BiTeO (I4/mmm) / r2SCAN / D_calc 8.204 g/cm³ / average nearest-neighbor distance ⟨dNN⟩ 2.497 Å / lattice parameter a 4.102 Å / unit-cell parameter c 16.96 Å / average distance from the Te site to its first coordination shell 2.725 Å
elemental rhodium (R-3m) / r2SCAN / D_calc 12.43 g/cm³ / average nearest-neighbor distance ⟨dNN⟩ 2.677 Å / lattice parameter a 2.691 Å / unit-cell parameter c 19.73 Å / average distance from the Rh site to its 12 nearest neighbors 2.689 Å; vs lab value: Rh (fcc, Fm-3m): density 12.48 g/cm³
YMoSn (P4/nmm) / r2SCAN / D_calc 7.463 g/cm³ / average nearest-neighbor distance ⟨dNN⟩ 2.900 Å / lattice parameter a 4.099 Å / unit-cell parameter c 8.042 Å / average distance from the Sn site to its 9 nearest neighbors 2.967 Å
BaSnZr2O6 (Imm2) / r2SCAN / D_calc 6.009 g/cm³ / average nearest-neighbor distance ⟨dNN⟩ 2.127 Å / lattice parameter a 5.921 Å / cell parameter along the b axis 8.271 Å / unit-cell parameter c 6.032 Å / average distance from the Sn site to its 5 nearest neighbors 2.410 Å
Zr6CSb (R-3) / r2SCAN / D_calc 6.733 g/cm³ / average nearest-neighbor distance ⟨dNN⟩ 2.373 Å / lattice parameter a 8.716 Å / unit-cell parameter c 7.660 Å / average distance from the Zr site to its first coordination shell 2.265 Å
ScCu4Cd (F-43m), biaxial ε∥ = -2.4%, (110) plane / r2SCAN / D_calc 8.229 g/cm³ / average nearest-neighbor distance ⟨dNN⟩ 2.555 Å / minimum distance from Cu to its nearest neighbors 2.411 Å / longest Cu–neighbour distance in the first coordination sphere 2.524 Å / strain along the (110) plane normal 2.017 %
mercuric silicofluoride (R-3) / r2SCAN / D_calc 5.709 g/cm³ / average nearest-neighbor distance ⟨dNN⟩ 1.772 Å / lattice parameter a 5.005 Å / unit-cell parameter c 13.78 Å / average distance from the Si site to its 6 nearest neighbors 1.694 Å
magnesium gallium selenide (R-3m) / HSE06+D3 / D_calc 4.690 g/cm³ / average nearest-neighbor distance ⟨dNN⟩ 2.407 Å / lattice parameter a 3.886 Å / unit-cell parameter c 38.95 Å / average distance from the Ga site to its 4 nearest neighbors 2.442 Å; vs lab value: a = 3.95, c = 38.893 Å
CuInGeS4 (I-4) / r2SCAN / D_calc 4.017 g/cm³ / average nearest-neighbor distance ⟨dNN⟩ 2.279 Å / lattice parameter a 5.574 Å / unit-cell parameter c 10.09 Å / average distance from the Ge site to its 4 nearest neighbors 2.233 Å; vs lab value: CuInGeS4 (tetragonal): density 4.09 g/cm³ (calculated from lattice parameters, X-ray)
LaInSe2 (P2_1/m) / r2SCAN / D_calc 6.323 g/cm³ / average nearest-neighbor distance ⟨dNN⟩ 2.867 Å / lattice parameter a 6.121 Å / cell parameter along the b axis 4.456 Å / unit-cell parameter c 8.448 Å / β (conventional cell) 110.2 °
CaVB4 (P6/mmm) / r2SCAN / D_calc 3.856 g/cm³ / average nearest-neighbor distance ⟨dNN⟩ 2.012 Å / lattice parameter a 3.040 Å / unit-cell parameter c 7.225 Å / average distance from the V site to its 12 nearest neighbors 2.321 Å
LaNiB2 (Amm2) / PBEsol / D_calc 6.066 g/cm³ / average nearest-neighbor distance ⟨dNN⟩ 2.008 Å / lattice parameter a 4.151 Å / cell parameter along the b axis 4.835 Å / unit-cell parameter c 5.980 Å / average distance from the La site to its 14 nearest neighbors 3.015 Å
BaCaAuP (F-43m) / r2SCAN / D_calc 6.264 g/cm³ / average nearest-neighbor distance ⟨dNN⟩ 3.268 Å / lattice parameter a 7.547 Å / average distance from the P site to its 8 nearest neighbors 3.268 Å
lead(II) zirconate (Imma) / HSE06 / D_calc 8.181 g/cm³ / average nearest-neighbor distance ⟨dNN⟩ 2.199 Å / lattice parameter a 5.845 Å / cell parameter along the b axis 8.181 Å / unit-cell parameter c 5.881 Å / average distance from the Pb site to its 5 nearest neighbors 2.611 Å; vs lab value: PbZrO3 (Pbam): density 8.3 g/cm³
Mg3Pd6AgAu2 (C2/m) / r2SCAN / D_calc 10.61 g/cm³ / average nearest-neighbor distance ⟨dNN⟩ 2.773 Å / lattice parameter a 9.493 Å / cell parameter along the b axis 5.807 Å / unit-cell parameter c 6.916 Å / β (conventional cell) 94.92 °
SrPbO2 (P4mm) / r2SCAN+rVV10 / D_calc 7.768 g/cm³ / average nearest-neighbor distance ⟨dNN⟩ 2.361 Å / average distance between Pb and its 4 nearest neighbours 2.327 Å / average distance between Sr and its 4 nearest neighbours 2.463 Å